DFT results

ZrVMo2Si4 (Pmm2)
functional: DFT (PBE)
DOS near EF (about ±0.2 eV): 0.595 states/eV per atom

PbSi2C3 (P63mc)
functional: HSE06@PBE
calculated minimum vertical band gap: 1.998 eV

orthorhombic MnAl4Sn intermetallic (C2221, no. 20)
functional: DFT (PBE)
a: 5.022 Å
b: 8.599 Å
lattice constant c: 9.529 Å

rhombohedral chromium titanium silicide (Cr3TiSi4) (R3, no. 146)
functional: DFT (PBE)
mean atomic volume: 13 Å³ per atom

monoclinic C7GeSi8 (Pm, no. 6), +0.5% (001) biaxial strain
functional: DFT (PBE)
mean atomic volume: 12 Å³ per atom

tetragonal barium lead tin sulfide (BaPbSn2S6) (P4/mmm, no. 123)
functional: SevenNet-l3i5 (machine-learned potential)
enthalpy of formation: -0.6 eV/atom

orthorhombic hafnium zirconium titanium silicide (HfZr2TiSi8) (Amm2, no. 38)
functional: DFT (r2SCAN)
a: 7.269 Å
b: 3.643 Å
lattice constant c: 14.50 Å
density ρ: 5.480 g/cm3
mean nearest-neighbour (NN) spacing: 2.540 Å

cubic BaO3Sn (Pm-3m, no. 221)
functional: r2SCAN+D3(BJ)
calculated band-gap energy: 1.1 eV
experiment: band gap = 2.95 eV (cubic perovskite, single crystal, optical transmission)

hexagonal LaCu2 intermetallic (P6/mmm, no. 191)
functional: DFT-LDA
DOS near EF (about ±0.2 eV): 0.590 states/eV per atom
average band velocity magnitude at EF: 5.549 10⁵ m/s

GaGeSbTe4, two-dimensional (2D) nanosheet, +3.6% in-plane biaxial strain
functional: rSCAN
remark: doubtful
electron affinity (EA): 5.2 eV

ilmenite-type LiTaO3 (R-3), +5.4% shear strain between [11-20] and [0001]
functional: HSE06@PBE
calculated minimum vertical band gap: 6.307 eV
experiment: unstrained LiTaO3 (R3c): smallest direct gap = 4.9 eV (298 K)

zinc-blende ZnSe (F-43m)
functional: WC
calculated minimum vertical band gap: 0.997 eV
experiment: band gap = 2.82 eV

Bi4Ti3O12 (C2/m)
functional: PBE0
calculated minimum vertical band gap: 4.616 eV

tetragonal zirconium niobium nitride (ZrNb2N3) (I4/mmm, no. 139)
functional: DFT (PBEsol)
DOS near EF (about ±0.2 eV): 0.411 states/eV per atom

Pt7PdGeSi7 (Pm)
functional: SevenNet-0 (machine-learned potential)
mean atomic volume: 16 Å³ per atom

rhombohedral indium gallium oxide (InGaO3) (R-3, no. 148), under uniaxial strain of +0.5% in the [1-100] direction
functional: DFT (PBEsol)
calculated band-gap energy: 1.7 eV
experiment: unstrained InGaO3 (β-Ga2O3 type, C2/m): band gap = 3.3 eV (approximate)